When Ca2HgC3N6 (space group C2/m, no. 12) is calculated with DD-r2SCANH, the theoretical VBM–CBM gap is 3.46 eV.

When AlTiTaO6 (space group P4_2nm, no. 102) is calculated with HSE, the theoretical VBM–CBM gap is 3.62 eV.

We ran B1WC on Ag3AlGa2S6 (space group P31c) (+2.4% uniaxial strain along [11-20]) and found that its theoretical VBM–CBM gap is 2.06 eV.

We ran DFT-LDA on Sb4TeSe3Cl4 (space group P3m1, no. 156) (-0.8% biaxial strain in the (0001) plane) and found that its theoretical VBM–CBM gap is 0.68 eV.

When unstrained HgSe (F-43m) is measured, the band gap is 0.0 eV (zero-gap material). We ran HSE on HgSe (space group P3221) (+0.8% uniaxial strain along [1-100]) and found that its theoretical VBM–CBM gap is 2.06 eV.

When Zr3TiS8 (space group R-3m) (at 2 GPa) is calculated with r2SCAN-L, the theoretical VBM–CBM gap is 0.51 eV.

When C24F16N2 (space group P2_1/c, no. 14) is calculated with r2SCAN+D3(BJ), the theoretical VBM–CBM gap is 1.88 eV.

When Mg2Pb5S5Se2 (space group R3m, no. 160) is calculated with BEEF-vdW, the theoretical VBM–CBM gap is 0.36 eV.

We ran HSE on Cs2MgBr2Cl2 (space group I4/mmm, no. 139) and found that its theoretical VBM–CBM gap is 5.45 eV.

When Sr2TaO4 (space group I4/mmm, no. 139) (+3% uniaxial strain along [100], other dimensions held) is calculated with GGA-PBEsol, the theoretical VBM–CBM gap is 0.00 eV.

When MgBeMn2Te4 (space group Cm) (+4.5% uniaxial strain along [010]) is calculated with GGA-PBEsol, the theoretical VBM–CBM gap is 1.20 eV.

In experiments on unstrained Cu2MnSnS4 (stannite, I-42m), the band gap is 1.59 eV (direct). When stannite Cu2MnSnS4 (space group I-42m, no. 121) (+0.5% uniaxial strain along [001]) is calculated with DFT-LDA, the theoretical VBM–CBM gap is 0.00 eV.

As measured, Al0.25Ga0.75N (alloy) has an optical gap of 4.2 eV (film, nanostructure, 10 K, approximate absorption edge, waveguide layer in GaN quantum dot heterostructure, photoluminescence excitation). We ran r²SCAN on Ga3AlN4 (space group P3m1, no. 156) (+1.6% uniaxial strain along [0001], other dimensions held) and found that its theoretical VBM–CBM gap is 2.55 eV.

Experiment gives SrTe (Fm-3m) at ambient pressure a smallest direct gap of 3.6 eV (optical spectroscopy). When CsCl-type SrTe (space group Pm-3m, no. 221) (at 1 GPa) is calculated with HSE, the theoretical VBM–CBM gap is 1.02 eV.

When Ti4MoWNi2 (space group P4/mmm) is calculated with OFR2, the theoretical VBM–CBM gap is 0.00 eV.

When antiperovskite Ba3SnO (space group Pm-3m, no. 221) (+1.5% biaxial strain in the (001) plane) is calculated with HSE, the theoretical VBM–CBM gap is 0.00 eV.